crystal  symmetry  case  functional  remark  result  experimental value
EuAuAs  P63/mmc  -  HSE06  -  calculated band gap Eg 0.0 eV  band gap 0 eV (metallic, no gap)
CoGe2  I4/mcm  -  mBEEF  doubtful: it includes the strain energy of another functional's geometry  ΔEf -0.1 eV per atom  -
Zr4C  Pm-3m  -  GGA-PBEsol  -  ΔEf -0.3 eV per atom  -
Sc2VPO8  P2/c  2 + 2 superlattice  GGA-PBEsol  -  average volume per atom 11 Å3/atom  -
wurtzite-derived zinc antimony nitride  -  -  HSE06  -  hole effective mass (harmonic mean over directions) 0.371 mₑ  -
ZrPdPtSi2  I-4m2  -  r²SCAN  -  lattice parameter a 3.977 Å; c-axis length 10.09 Å; crystallographic density Dx 9.342 g/cm3; average distance from each atom to its closest neighbor 2.484 Å; mean interatomic distance between silicon and its 5 nearest neighbouring atoms 2.394 Å  -
WNbSe4  P-6m2  -  GGA-PBEsol  -  mean density of states in a window of roughly ±0.4 eV centred on EF 0.418 states/eV per atom  -
CsAlAsH  P3m1  -  LDA  -  elastic-constant Debye temperature TD 272.2 K  -